Simulation summary

Q: What does DFT-PBEsol give for Rb2Li2GeO4 (C2/m) (on the lattice of Rb2Li2PbO4) (remark: without LO-TO splitting)?
A: The top optical phonon is 658 cm-1.

Q: What does DFT (LDA) give for tetragonal In₄NAs₂Sb (I4̄2m) (pressure: 0.5 GPa)?
A: The theoretical band gap is 0.00 eV.

Task: estimate the PET-MAD-S 1.6 (machine-learned potential) result for tetragonal HfZr₄Zn (P4/mmm).
Answer: energy of formation -0.08 eV/atom

Task: estimate the DFT-r2SCAN result for Al3PSb2 (P3m1) (at 3 GPa).
Answer: volume 25.2 Å³/atom

Task: estimate the LAK result for bcc Ta (ε = +2% along [001], all other strain components zero).
Answer: density of states within about 0.2 eV of the Fermi level 1.292 states/eV per atom, mean Fermi velocity 5.665 10⁵ m/s, Drude plasma energy (mean over directions) 7.842 eV, Drude plasma energy (in the basal plane) 7.922 eV, Drude plasma energy (along c) 7.678 eV and resistivity times mean free path, ρλ (mean over directions) 4.986 10⁻¹⁶ Ω m²
When unstrained Ta (Im-3m) is measured, the plasma energy is 6.2 eV and the plasma energy is 7.2 eV (295 K, Drude fit).

Q: What does HLE17 give for Al3NP2 (P63mc)?
A: The theoretical band gap is 0.77 eV.

Task: estimate the r²SCAN+SOC result for BaSrZn2SiGe (P3m1).
Answer: energy of formation -0.55 eV/atom

Task: estimate the DFT-r2SCAN result for monoclinic Sr₄YSc₇O₁₆ (Pm).
Answer: lattice constant a 9.766 Å, lattice constant b 3.215 Å, lattice constant c 11.37 Å, density 4.699 g/cm³, mean distance to the nearest neighbour 2.172 Å and β of the conventional cell 90.47 °

Q: What does rVV10 give for hexagonal WTiMo₂S₈ (P6̄m2)?
A: The energy of formation is -1.02 eV/atom.

Q: What does MACE-MPA-0 (machine-learned potential) give for akimotoite (MgSiO₃)?
A: The lowest optical phonon at the zone centre (negative if imaginary) is 265.5 cm⁻¹.

Q: What does DFT-HSE06 give for cubic Mn₂CoSn (F4̄3m) ((111) biaxial strain, ε = -1%) (remark: doubtful: the run may have ended in a false, metastable or unconverged electronic or spin state)?
A: The spin polarisation near the Fermi level is 0.20 % and the largest spin moment on one atom is 4.010 μB.

Task: estimate the MACE-MPA-0 (machine-learned potential) result for MgCdSe2 (P-4m2) (-3.6% biaxial strain in the (001) plane).
Answer: volume 27.9 Å³/atom

Q: What does DFT-r2SCAN give for Al4P2AsSb (R3m) (at 2 GPa)?
A: The lowest optical phonon at the zone centre (negative if imaginary) is 53.23 cm⁻¹, the mean lattice thermal conductivity at 300 K is 32.67 W/(m K), the lattice thermal conductivity across the c axis at 300 K is 41.36 W/(m K) and the mean lattice thermal conductivity at 300 K with a single isotope of each element is 32.94 W/(m K).

Task: estimate the MACE-MPA-0 (machine-learned potential) result for monoclinic ordered Sr₀.₂Ca₀.₈O (C2/m).
Answer: lowest optical phonon at the zone centre (negative if imaginary) 127.8 cm⁻¹

Task: estimate the DFT-r2SCAN result for trigonal GaAl₂BP₄ (P3m1) (under biaxial strain of +1.5% in the (0001) plane, other dimensions fixed).
Answer: theoretical band gap 0.95 eV

Q: What does DFT-PBEsol give for hexagonal MgZn₅ (P6̄2m)?
A: The density is 6.306 g/cm³, the mean distance to the nearest neighbour is 2.639 Å, the lattice constant a is 5.050 Å, the lattice constant c is 4.187 Å and the mean distance from the Zn site to its 12 nearest neighbours is 2.799 Å.

Q: What does SevenNet-0 (machine-learned potential) give for triclinic ordered Mg₀.₅Hg₀.₅InF₅ (P1̄)?
A: The energy of formation is -2.41 eV/atom.

Q: What does DFT-HSE06 give for rhombohedral Mg₂AuZn₃ (R3̄m) (remark: without LO-TO splitting)?
A: The top optical phonon is 270 cm-1.

Task: estimate the DFT-r2SCAN result for tetragonal SiGe₅ (P4̄m2).
Answer: energy of formation 0.01 eV/atom

Q: What does r²SCAN+D3(BJ)+SOC give for orthorhombic ordered CdS₀.₅Te₀.₅ (Pmn2₁) (pressure: 1.5 GPa)?
A: The volume is 28.6 Å³/atom.

Task: estimate the DFT-HSE06 result for tetragonal Cs₂CdZrO₄ (I4̄).
Answer: energy of formation -2.09 eV/atom

Q: What does DFT (LDA) give for rhombohedral Sb (R-3m) (-1% biaxial strain in the (11-20) plane)?
A: The energy relative to the unstrained cell is 1.705 meV/atom and the mean in-plane stress, positive in tension is -0.937 GPa.

Q: What does HSE12s give for hexagonal CaPtAl (P6̄2m) (remark: without LO-TO splitting)?
A: The top optical phonon is 338 cm-1.

Q: What does DFT-HSE06 give for trigonal Ir₂NiSi₆ (P3̄m1) (in the Co₂NiSi₆ lattice)?
A: The density of states within about 0.2 eV of the Fermi level is 0.155 states/eV per atom.